Calculated properties

We ran PET-MAD-S 1.6 (machine-learned potential) on Ga5P3As2 (R3m) and found that its formation enthalpy is -0.5 eV/atom.
We ran PBE on niningerite (MgS) and found that its formation enthalpy is -1.4 eV/atom. Measurements on it find a formation enthalpy of -79.4 kcal/mol (298 K).
We ran PBE on CaHfO2F2 (R3m, No. 160) and found that its average volume per atom is 12 Å3/atom.
We ran revTPSS on TiFeO3 (Cmcm, No. 63) and found that its total magnetic moment per atom is 0.8 μ_B/atom.
We ran MS2 on t-ZrO2 and found that its calculated band gap Eg is 4.5 eV. Experimentally, ZrO2 (P42/nmc) has a band gap of 5.8 eV (tetragonal).
We ran HSE06 on Hg6S2Se3Te (P3m1, No. 156) and found that its calculated band gap Eg is 0.0 eV.
We ran PBEsol on SnSi5 (P3m1, No. 156) (remark: without LO-TO splitting) and found that its top zone-centre optical mode is 481 cm⁻¹.
When In2GaYN4 (Pm, No. 6) (-2% axial strain in the [001] direction) is calculated with r²SCAN, the directionally averaged hole effective mass (harmonic mean) is 2.107 m₀, the E(ε) − E(0) is 2.841 meV per atom and the tension-positive uniaxial stress is -2.917 GPa.
We ran PBEsol on Fe2CoPd (Cmmm, No. 65) ((010) plane strained biaxially by +2%, remaining dimensions unchanged) and found that its total magnetic moment per atom is 1.9 μ_B/atom.
When Hf8Al4CN3 (P-3m1, No. 164) (+1.5% isotropic strain within the (0001) plane) is calculated with SevenNet-l3i5 (machine-learned potential), the E(ε) − E(0) is 5.334 meV per atom and the mean biaxial stress (tension positive) is 3.492 GPa.
When NaBrF (I4/mmm, No. 139) (under 4.5 GPa pressure) is calculated with LDA, the average volume per atom is 16 Å3/atom.
When Zn3TeO6 (R3, No. 146) is calculated with PBEsol, the directionally averaged hole effective mass (harmonic mean) is 2.049 m₀.
We ran SevenNet-l3i5 (machine-learned potential) on Na2LiBiO4 (P-6m2, No. 187) and found that its formation enthalpy is -1.1 eV/atom.
When YScAl2N4 (Pmm2, No. 25) is calculated with r2SCAN+rVV10 (remark: doubtful: it includes the strain energy of another functional's geometry), the formation enthalpy is -1.7 eV/atom.
When AsGa2AlN4 (P-4m2) is calculated with PET-OMAD-S (machine-learned potential) (remark: without LO-TO splitting), the top zone-centre optical mode is 664 cm⁻¹.
We ran PBEsol on ordered AuCl0.5Br0.5 (P3m1, No. 156) (remark: doubtful) and found that its mean nearest-neighbour distance is 2.406 angstrom.
When Bi2Te3 (R-3m, No. 166) is calculated with WC, the calculated band gap Eg is 0.2 eV. When it is measured, the band gap is 0.13 eV (rhombohedral tetradymite, earlier experiments).
When Co2PtNi9 (P4/mmm, No. 123) is calculated with PBE, the formation enthalpy is 0.0 eV/atom.
We ran LDA on ordered In0.875Ga0.125As (Pm, No. 6) (-0.75% isotropic strain within the (001) plane) and found that its maximum first-shell bond length around indium is 2.637 angstrom and its out-of-plane strain normal to (001) is 0.468 %.
We ran PBE on Co2AgAl3 (Cm, No. 8) (under 4.5 GPa pressure) and found that its average volume per atom is 13 Å3/atom.
When Sr2TiSnO6 (I4/m, No. 87) (under 2 GPa pressure) is calculated with PBE, the average volume per atom is 13 Å3/atom.
When a free-standing 2D crystal of GaSnSbS4 is calculated with HSEsol, the calculated band gap Eg is 0.8 eV.
We ran PET-MAD-S 1.6 (machine-learned potential) on Sn2AlBiO6 (Fm-3m, No. 225) (under 6 GPa pressure) and found that its average volume per atom is 12 Å3/atom.
When BaSrHf2O6 (P4/mmm, No. 123) is calculated with PW91, the formation enthalpy is -3.5 eV/atom.
We ran PBEsol on In3GaSe4 (I422) (+2.4% biaxial strain in the (110) plane, other dimensions held) and found that its mean nearest-neighbour distance is 2.809 angstrom, its distance from selenium to the closest atom in its first coordination shell is 2.628 angstrom and its maximum first-shell bond length around selenium is 2.634 angstrom.
We ran PBE on anatase TiO2 and found that its ρ is 3.773 g/cc, its mean nearest-neighbour distance is 1.949 angstrom, its lattice constant a is 3.806 angstrom, its unit-cell edge length c is 9.705 angstrom and its shortest interatomic distance involving Ti is 1.949 angstrom. Experimentally, TiO2 (I41/amd) has a density of 3.84 g/cm³ (anatase) and a = 3.782, c = 9.502 Å (anatase, single crystal, diffraction).
When pyrite-type MgTe2 (Pa-3, No. 205) (+1.5% isotropic strain within the (111) plane) is calculated with r²SCAN, the average volume per atom is 30 Å3/atom. In the lab, unstrained MgTe2 (Pa-3) shows a volume of 28.89 Å³/atom (diffraction).
We ran HSE06 on a free-standing 2D crystal of ordered SnS1.5Se0.5 (uniaxially strained by +6% along a shortest lattice vector) and found that its CBM depth below vacuum is 5.4 eV.
When defect chalcopyrite HgIn2Te4 is calculated with MACE-MPA-0+D3(BJ) (machine-learned potential), the formation enthalpy is -0.2 eV/atom.
We ran PBEsol on Sn3Bi2 (P-3m1, No. 164) and found that its average volume per atom is 34 Å3/atom.
We ran PET-OMAD-S+D3(BJ) (machine-learned potential) on HfSSe (P3m1) (+2% uniaxial strain along [11-20]) and found that its average volume per atom is 22 Å3/atom.
We ran PBEsol on AuO2 (P42/mnm, No. 136) and found that its DOS near EF (about ±0.2 eV) is 0.325 states/eV per atom.